WC gives the (111) surface of WIr3 [Pm-3m] (t_film = 6.7 Å) (remark: doubtful: it includes the strain energy of another functional's geometry) a surface energy γ of 2.73 J m⁻².

optB88-vdW predicts that a two-dimensional (2D) nanosheet of SnO2 [P-3m1] (2 monolayers) has an IP of 8.36 eV. Experimentally, SnO2 (rutile, P42/mnm) has an ionisation energy of 8.5 eV.

BEEF-vdW predicts that BaSrZnSeO6 [F-43m] has a ΔHf of -1.79 eV per atom.

DFT-LDA gives a neutral Al antisite on the Ti site (14-fold site) in Ti6Al2P [P-62m] (54-atom supercell, elemental reference states) (remark: doubtful: it includes the strain energy of another functional's geometry) a defect formation enthalpy ΔHf of 0.24 eV.

r²SCAN predicts that the (100) surface of CaPdNiP2 [I-4m2] (4.0 Å film) has a mean nearest-neighbour distance of 2.364 Å, an extent of the slab's atomic coordinates along the surface normal of 2.458 Å and a closest atom–atom distance of 2.236 Å.

GGA-PBEsol predicts that the (110) surface of Mg4ScZn5 [P4/mmm] (t_film = 9.2 Å) has an electron work function of 3.78 eV.

MACE-MPA-0 (machine-learned potential) predicts that a neutral Al vacancy in Zr2Pd4ZnAl [P-3m1] (72-atom cell, from the pure elements) has a defect formation enthalpy ΔHf of 2.50 eV.

GGA-PBEsol predicts that the (010) surface of PbS [P2_1/m] (t_film = 8.0 Å) has a mean nearest-neighbour distance of 2.653 Å, an extent of the slab's atomic coordinates along the surface normal of 5.692 Å and a closest atom–atom distance of 2.595 Å.

GGA-PBEsol predicts that a neutral C-site vacancy in V4C2Si [Cmcm] (42-atom supercell, elemental reference states) has a defect formation enthalpy ΔHf of 1.77 eV.

HSE predicts that the (100) surface of Ti3Pt3Ge2Si [Imm2] (t_film = 4.2 Å) has a calculated min. direct gap of 0.538 eV.

DFT-LDA gives the (11-20) surface of ZnInAsTe [R3m] (t_film = 6.4 Å) an electron affinity (EA) of 4.43 eV.

r2SCAN+rVV10 predicts that a neutral C interstitial in HfNi2Si3 [C2/m] (48-atom cell, from the pure elements) has a defect formation enthalpy ΔHf of 2.23 eV.